First-principles data

orthorhombic Fr<sub>2</sub>LiMnO<sub>4</sub> [Cmc2<sub>1</sub>] was studied in r2SCAN+U, where its main component V<sub>zz</sub> of the EFG tensor at Li equals 0.11 ×10²¹ V/m², its Li quadrupolar asymmetry parameter η<sub>Q</sub> equals 0.28, its Li quadrupolar coupling constant C<sub>Q</sub> (absolute value) equals 0.107 MHz, its highest Li NQR frequency equals 0.054 MHz, its main component V<sub>zz</sub> of the EFG tensor at Mn equals -0.65 ×10²¹ V/m² and its Mn quadrupolar asymmetry parameter η<sub>Q</sub> equals 0.23.
trigonal Ac<sub>2</sub>ClH<sub>2</sub>P [P-3m1] was studied in r2SCAN meta-GGA, where its ⟨q<sub>Bader</sub>⟩(Ac) equals 1.98 e, its ⟨q<sub>Bader</sub>⟩(P) equals -1.77 e, its ⟨q<sub>Bader</sub>⟩(H) equals -0.68 e and its ⟨q<sub>Bader</sub>⟩(Cl) equals -0.83 e.
orthorhombic CaP<sub>2</sub>Pt<sub>5</sub> [Immm] was studied in r2SCAN meta-GGA, where its worst-axis resistivity scaling figure of merit ρ<sub>0</sub> × λ equals 23.0 ×10⁻¹⁶ Ω m².
Rb2KBiBr6 [P21/c, No. 14] was studied in r2SCAN shifted to the HSE06 gap + spin-orbit coupling, where its refractive index at 589 nm in a direction 5° from the a axis equals 1.99, its refractive index at 589 nm for light polarized nearly perpendicular to the ab plane equals 1.99 and its n (E ∥ b, λ = 589 nm) equals 2.00.
orthorhombic AuO<sub>6</sub>PdPt<sub>2</sub> [Cmmm] was studied in r2SCAN meta-GGA, where its Pd 4d projected DOS at the Fermi level (states/eV per Pd atom) equals 0.30, its Pt 5d projected DOS at the Fermi level (states/eV per Pt atom) equals 0.072, its Au 5d projected DOS at the Fermi level (states/eV per Au atom) equals 0.33 and its O 2p projected DOS at the Fermi level (states/eV per O atom) equals 0.067.
orthorhombic NbO<sub>9</sub>RbS<sub>2</sub> [Pnma] was studied in r2SCAN meta-GGA, where its 2p orbital population per O atom (occupied states) equals 4.8 and its VBM-referenced center of mass of the occupied O 2p partial DOS equals -2.69 eV.
monoclinic Ca<sub>2</sub>O<sub>6</sub>ScW [C2/m] was studied in r2SCAN+U shifted to the HSE06 gap, where its calculated optical absorption onset relative to E<sub>g</sub> equals 1.17 eV, its energy at which direct absorption first reaches 10 per micrometre equals 2.78 eV, its optical absorption coefficient for vertical transitions at a wavelength of 589 nm equals 0.49 per μm and its limiting efficiency of a 0.5-micrometre-thick solar cell based on the direct absorption spectrum equals 9.8 %.
rhombohedral HfO<sub>12</sub>Te<sub>3</sub>Tl<sub>2</sub> [R-3m] was studied in r2SCAN meta-GGA, where its calculated direct gap E<sub>g</sub>,dir with spin-orbit coupling included equals 3.01 eV.
Ru2CrSb [Fm-3m] was studied in r2SCAN meta-GGA, where its real permittivity ε′ at 633 nm equals 19 and its optical dielectric constant (imaginary part, 633 nm) equals 27.
α-Po was studied in r2SCAN+rVV10, where its plasma energy equals 11.02 eV, its Fermi velocity v<sub>F</sub> (rms) equals 17.4 ×10⁵ m/s and its ρλ equals 7.08 ×10⁻¹⁶ Ω m².
Ca3Co2Cu2P4 [P-3m1] was studied in r2SCAN meta-GGA, where its 3d orbital population per Co atom (occupied states) equals 7.9, its cobalt 3d band centre (filled states only, Fermi level at zero) equals -2.03 eV, its 3d orbital population per Cu atom (occupied states) equals 9.8, its copper 3d band centre (filled states only, Fermi level at zero) equals -3.66 eV, its 3p orbital population per P atom (occupied states) equals 4.4 and its phosphorus 3p band centre (filled states only, Fermi level at zero) equals -3.62 eV.
hexagonal La<sub>3</sub>Pd<sub>2</sub>PtSn<sub>3</sub> [P-62m] was studied in r2SCAN meta-GGA, where its 5d orbital population per Pt atom (occupied states) equals 8.9, its platinum 5d band centre (filled states only, Fermi level at zero) equals -3.91 eV, its 5s orbital population per Sn atom (occupied states) equals 1.4, its tin 5s band centre (filled states only, Fermi level at zero) equals -7.76 eV, its 5p orbital population per Sn atom (occupied states) equals 2.7 and its tin 5p band centre (filled states only, Fermi level at zero) equals -2.85 eV.
Within r2SCAN+rVV10, cubic BiBr<sub>6</sub>CuRb<sub>2</sub> [Fm-3m] is found to have a closest Cu–Br contact distance of 2.60 angstrom, a closest Bi–Br contact distance of 2.84 angstrom and a closest Rb–Br contact distance of 3.85 angstrom.
Within r2SCAN+rVV10, CsRbK2OBr2 [I4mm] is found to have a closest K–O contact distance of 2.59 angstrom, a closest Rb–O contact distance of 2.67 angstrom, a closest Cs–O contact distance of 2.75 angstrom and a closest K–Br contact distance of 3.45 angstrom.
Within HSE06 hybrid DFT, orthorhombic HoO<sub>3</sub>Sc [Pnma] (remark: 4f levels left out) is found to have a calculated lowest direct bandgap of 6.40 eV. Experimentally, HoO3Sc (Pnma) has a band gap of 5.95 eV (film, ellipsometry).
Within r2SCAN meta-GGA, rhombohedral C<sub>2</sub>MgO<sub>6</sub>Sn [R-3] is found to have a hole effective mass in the ab plane of 2.8 m0 and a hole effective mass along the c axis of 3.9 m0.